DFT results

HSE06 gives Bi3InS6 (space group R3m) a computed minimum direct energy gap of 1.45 eV.
HSE06 predicts that LaCO (space group C2/m) has a computed minimum direct energy gap of 4.34 eV.
HSE06 gives orthorhombic SrZnO$_{2}$ (space group Pnma) a computed minimum direct energy gap of 3.85 eV. In experiments on SrZnO2 (Pnma), the band gap is 3.95 eV (nanostructure, optical absorption edge).
HSE06 predicts that Cd2AsBr (space group #122) has a computed minimum direct energy gap of 1.46 eV.
HSE06 predicts that orthorhombic MgSiAsP (space group I2$_{1}$2$_{1}$2$_{1}$) has a computed minimum direct energy gap of 1.89 eV, a calculated density of 2.98 g/cm3 and a formation energy ΔE$_{cp}$ relative to the most competing phases of 6 meV per atom.
HSE06 gives triclinic Ga$_{2}$AlAsSe$_{3}$ (space group P1) a computed minimum direct energy gap of 2.02 eV.
HSE06 predicts that AgSeO4 (space group #15) has a computed minimum direct energy gap of 2.88 eV.
HSEsol gives monoclinic MgZn$_{2}$Se$_{3}$ (space group Cc) a computed minimum direct energy gap of 2.72 eV, a computed SOC-corrected band gap of 2.59 eV, a calculated density of 4.62 g/cm3 and a formation energy ΔE$_{cp}$ relative to the most competing phases of 20 meV per atom.
r²SCAN predicts that Cu3TaTe2S2 (space group Cmm2) has a computed minimum direct energy gap of 1.84 eV.
r²SCAN predicts that LaSbO4 (space group P21/c) (no spin) has a computed minimum direct energy gap of 2.96 eV.
HSE06 gives spinel ZnAl$_{2}$Se$_{4}$ a computed minimum direct energy gap of 2.58 eV and a computed SOC-corrected band gap of 2.39 eV. In the lab, ZnAl2Se4 (I-4) shows a band gap of 3.52 eV (13 K, optical energy gap) and a band gap of 3.5 eV (single crystal, 298 K).
r²SCAN predicts that tetragonal TiSn$_{2}$O$_{6}$ (space group P-42$_{1}$m) has a computed minimum direct energy gap of 2.53 eV.